Calculated properties

1. hexagonal CoS: DFT-PBEsol (remark: without LO-TO splitting) highest optical phonon frequency at Γ 318 cm^-1
2. CuPt-type In$_{0.5}$Al$_{0.5}$P, -2% (0001) biaxial strain: DFT-r2SCAN (remark: without LO-TO splitting) highest optical phonon frequency at Γ 431 cm^-1
3. SSe$_{2}$Sn$_{6}$Te$_{3}$ [C2]: DFT-PBEsol (remark: without LO-TO splitting) highest optical phonon frequency at Γ 142 cm^-1
4. B19 IrMo [Pmma]: MACE-MPA-0 (machine-learned potential) (remark: without LO-TO splitting) highest optical phonon frequency at Γ 193 cm^-1
5. ordered TiGa$_{0.2}$Al$_{0.8}$ [P4/mmm]: DFT-PBEsol (remark: without LO-TO splitting) highest optical phonon frequency at Γ 313 cm^-1
6. MgZn2F6 [P-31m], at 8 GPa: DFT-r2SCAN (remark: without LO-TO splitting) highest optical phonon frequency at Γ 531 cm^-1
7. MgSiPAs [I212121]: DFT-r2SCAN (remark: without LO-TO splitting) highest optical phonon frequency at Γ 464 cm^-1
8. As$_{2}$AuCs$_{4}$Cu [C2/m], uniaxially strained by +0.75% along [100]: DFT-r2SCAN (remark: without LO-TO splitting) highest optical phonon frequency at Γ 262 cm^-1
9. SnZr$_{2}$ [I4/mmm]: PET-OMat-S (machine-learned potential) (remark: without LO-TO splitting) highest optical phonon frequency at Γ 188 cm^-1
10. BrHIIn [R3m], keeping the YHBrI lattice: HSE06+D3(BJ) (remark: without LO-TO splitting) highest optical phonon frequency at Γ 914 cm^-1
11. CRu$_{3}$Zr [Pm-3m]: DFT-HSE06 (remark: without LO-TO splitting) highest optical phonon frequency at Γ 530 cm^-1
12. As$_{4}$Rh$_{4}$SSe$_{3}$ [Cm]: DFT-PBEsol (remark: without LO-TO splitting) highest optical phonon frequency at Γ 336 cm^-1
13. Al$_{3}$PdTi$_{2}$ [R-3m], keeping the Zr$_{2}$PdAl$_{3}$ lattice: DFT-r2SCAN (remark: without LO-TO splitting) highest optical phonon frequency at Γ 453 cm^-1
14. HfIrNbTa [F-43m]: DFT-PBEsol (remark: without LO-TO splitting) highest optical phonon frequency at Γ 209 cm^-1
15. B2 CuPd, -0.5% (111) biaxial strain: HISS (remark: without LO-TO splitting) highest optical phonon frequency at Γ 216 cm^-1
16. KMg$_{4}$Sb$_{3}$ [R-3m]: MACE-MPA-0+D3(BJ) (machine-learned potential) (remark: without LO-TO splitting) highest optical phonon frequency at Γ 290 cm^-1
17. NbMo2 [Cmcm]: DFT-PBEsol (remark: without LO-TO splitting) highest optical phonon frequency at Γ 264 cm^-1
18. Se$_{3}$Te$_{4}$Zn$_{7}$ [R3m]: DFT-r2SCAN (remark: without LO-TO splitting) highest optical phonon frequency at Γ 233 cm^-1
19. Si$_{2}$TaTi [Immm]: MACE-MPA-0 (machine-learned potential) (remark: without LO-TO splitting) highest optical phonon frequency at Γ 378 cm^-1
20. Ca$_{2}$HgO$_{6}$Zn$_{3}$ [P3m1]: DFT-r2SCAN (remark: without LO-TO splitting) highest optical phonon frequency at Γ 611 cm^-1
21. ordered Sn$_{0.5}$Ge$_{1.5}$C [P3m1], at a pressure of 5 GPa: PET-MAD-S 1.6 (machine-learned potential) (remark: without LO-TO splitting) highest optical phonon frequency at Γ 706 cm^-1
22. Cd$_{2}$HgMgTe$_{4}$ [P-42m]: DFT-HSE06 (remark: without LO-TO splitting) highest optical phonon frequency at Γ 244 cm^-1
23. α-P$_{2}$Zn, uniaxially strained by -2.25% along [001]: DFT-r2SCAN (remark: without LO-TO splitting) highest optical phonon frequency at Γ 486 cm^-1
24. AsAu$_{2}$Ca$_{2}$P [P3m1]: DFT-PBEsol (remark: without LO-TO splitting) highest optical phonon frequency at Γ 223 cm^-1
25. PbSe [R3m]: DFT-PBEsol (remark: without LO-TO splitting) highest optical phonon frequency at Γ 159 cm^-1
26. Ag$_{4}$Ba$_{3}$S$_{6}$Sr [Cm]: DFT-PBEsol (remark: without LO-TO splitting) highest optical phonon frequency at Γ 270 cm^-1
27. stibnite (S$_{3}$Sb$_{2}$): PET-OMat-S+D3(BJ) (machine-learned potential) (remark: without LO-TO splitting) highest optical phonon frequency at Γ 324 cm^-1
28. Se [P3$_{1}$21], +2.25% shear deformation between [11-20] and [0001]: rev-vdW-DF2 (remark: without LO-TO splitting) highest optical phonon frequency at Γ 198 cm^-1 [expt.: unstrained Se (chain-structured selenium, P3121): highest zone-centre phonon 236 cm⁻¹ (powder, Raman spectroscopy)]
29. tetragonal AgInSe$_{2}$: PET-MAD-S 1.6 (machine-learned potential) (remark: without LO-TO splitting) highest optical phonon frequency at Γ 203 cm^-1 [expt.: highest zone-centre phonon 219 cm⁻¹ (single crystal, polarised far-infrared reflectivity at room temperature)]
30. HfMgSe$_{3}$ [R-3]: DFT-PBEsol (remark: without LO-TO splitting) highest optical phonon frequency at Γ 240 cm^-1
31. HfMgPd$_{2}$ [Fm-3m], ε$_{biax}$ = +3% in the (111) plane, all other strains zero: DFT-HSE06 (remark: without LO-TO splitting) highest optical phonon frequency at Γ 249 cm^-1
32. La$_{4}$O$_{4}$STe [Cmmm]: r²SCAN+D4 (remark: without LO-TO splitting) highest optical phonon frequency at Γ 542 cm^-1